First-principles data

BaIn5 (#191) was studied in isotropic Eliashberg theory in r²SCAN, where its superconducting temperature by isotropic Eliashberg theory equals 4.9 K.

Ba3Sr4O7 (#166) was studied in HSE06, where its calculated least direct gap equals 4.05 eV.

Within r2SCAN, LaCuTeS (#14) is found to have a net moment of 0.00 μB per atom.

Experimentally, Ni2Si (Pnma) has a work function of 4.94 eV. theta-Ni2Si(0001) surface (treated as non-magnetic) was studied in r2SCAN, where its work function equals 4.45 eV.

CuSn2As3 (Cc) was studied in HSE06, where its calculated band gap equals 0.00 eV.

D03 Fe3Ga (#225) was studied in r2SCAN, where its ratio of the second-greatest to the greatest of the three principal plasma energies equals 1, its share of sunlight that a flat surface absorbs equals 38 %, its transmittance of daylight through a film 200 nm thick equals 0.00 %, its plasmonic quality −ε1/ε2 at 555 nm equals 0.34, its reflectance at 555 nm equals 58 % and its contrast of the reflectance between polarisations at 555 nm equals 0 points.

Ga2GeS (#122) was studied in DD-r²SCANH with spin-orbit coupling, where its excess of the least direct gap over the band gap by DD-r2SCANH equals 0.00 eV.

Within r2SCAN, Dy2HfS5 (#62) (remark: 4f moments left out) is found to have a net moment of 0.00 μB per atom.

La2C2Te (#15) was studied in Boltzmann equation in r²SCAN (remark: without scattering by electrons; metallic, and in good metals electrons carry most of the heat; the lattice part leaves out scattering by electrons, so may be too high), where its ratio of the best direction's lattice thermal conductivity to the worst's at 300 K by the Boltzmann equation in r2SCAN equals 1.82, its lattice thermal conductivity in its worst direction at 300 K by the Boltzmann equation in r2SCAN equals 2.50 W/(m K), its mean lattice thermal conductivity at 300 K by the Boltzmann equation in r2SCAN equals 3.29 W/(m K) and its mean lattice thermal conductivity in r2SCAN at 300 K in grains of 20 nm equals 1.79 W/(m K).

Within r²SCAN+rVV10, SrPd2Bi2(010) surface (#11) is found to have a work function of 3.98 eV.

Fe15GaGe4 (R-3m) was studied in r2SCAN, where its largest atomic moment equals 2.72 μB, its magnetisation equals 1.77 T, its size of the spin polarisation at Fermi level equals 54 % and its lead of parallel spins over the best other order equals 28 meV per magnetic atom.

La2Zn2O5 (#62) was studied in r2SCAN, where its net moment equals 0.00 μB per atom.

Within r²SCAN+rVV10, Cu3AsSe4 (Pmn21) is found to have a volume of 21.1 Å³ per atom.

Within LDA, MgB2O4 (C2/c) is found to have a static permittivity of 7.8.

In the lab, Zr2Si (I4/mcm) shows a resistivity of 49.4 μΩ cm (tetragonal). Within r2SCAN, Zr2Si (#140) is found to have a resistivity at 300 K of 20.3 μΩ cm.

ReAlSi (P4/nmm) was studied in r2SCAN, where its energy of formation equals -0.52 eV per atom.

Ba2ScO4 (I4/mmm) was studied in r²SCAN, for the best-conducting or the mean polarisation (remark: above a zero of ε1 at 0.83 eV that is too damped to count), where its energy of the lowest plasmon for the best-conducting or the mean polarisation equals 2.12 eV.

La2GeH2 (P-3m1) (temperature: 300) was studied in Boltzmann equation in r²SCAN (remark: without scattering by electrons), where its mean lattice thermal conductivity in r2SCAN at 300 K equals 5.61 W/(m K), its lattice thermal conductivity in its worst direction at 300 K by the Boltzmann equation in r2SCAN equals 4.99 W/(m K) and its ratio of the best direction's lattice thermal conductivity to the worst's at 300 K by the Boltzmann equation in r2SCAN equals 1.19.

Ti3SnO8 (#71) was studied in the Bethe-Salpeter equation (on r²SCAN's bands), where its binding energy of the lowest singlet exciton by the Bethe-Salpeter equation equals 0.297 eV, its height of the lowest singlet exciton above the lowest triplet equals 11.0 meV and its separation of the lowest singlet from the first that isn't dark equals 161 meV.

Experimentally, LiBeSb (P63mc) has a volume of 16.78 Å³/atom (diffraction). hexagonal LiBeSb was studied in HSE06+D3, where its volume equals 15.6 Å³ per atom.

Ruddlesden–Popper Sr3Ti2O7 (#139) was studied in Boltzmann equation in r²SCAN, where its share of the lattice thermal conductivity that is tunnelling between modes at 300 K by the Boltzmann equation in r2SCAN equals 17.42 %, its ratio of the best direction's lattice thermal conductivity to the worst's at 300 K by the Boltzmann equation in r2SCAN equals 1.95, its lattice thermal conductivity in its worst direction at 300 K by the Boltzmann equation in r2SCAN equals 2.91 W/(m K), its mean width of the phonons, as a share of their frequency, at 300 K by the Boltzmann equation in r2SCAN equals 4.16 % and its mean lattice thermal conductivity in r2SCAN at 300 K equals 4.76 W/(m K).

Within r²SCAN+rVV10, MgZnSn2As4(100) surface (#82) is found to have a surface energy of 0.95 J/m².

Within r2SCAN, Ni7GaAs2 (#139) is found to have a net moment of 0.00 μB per atom.

Tb6ScS8 (#225) was studied in phonons alone in r²SCAN, at 300 K, where its mean free path of electrons at 300 K in r2SCAN equals 6.6 nm.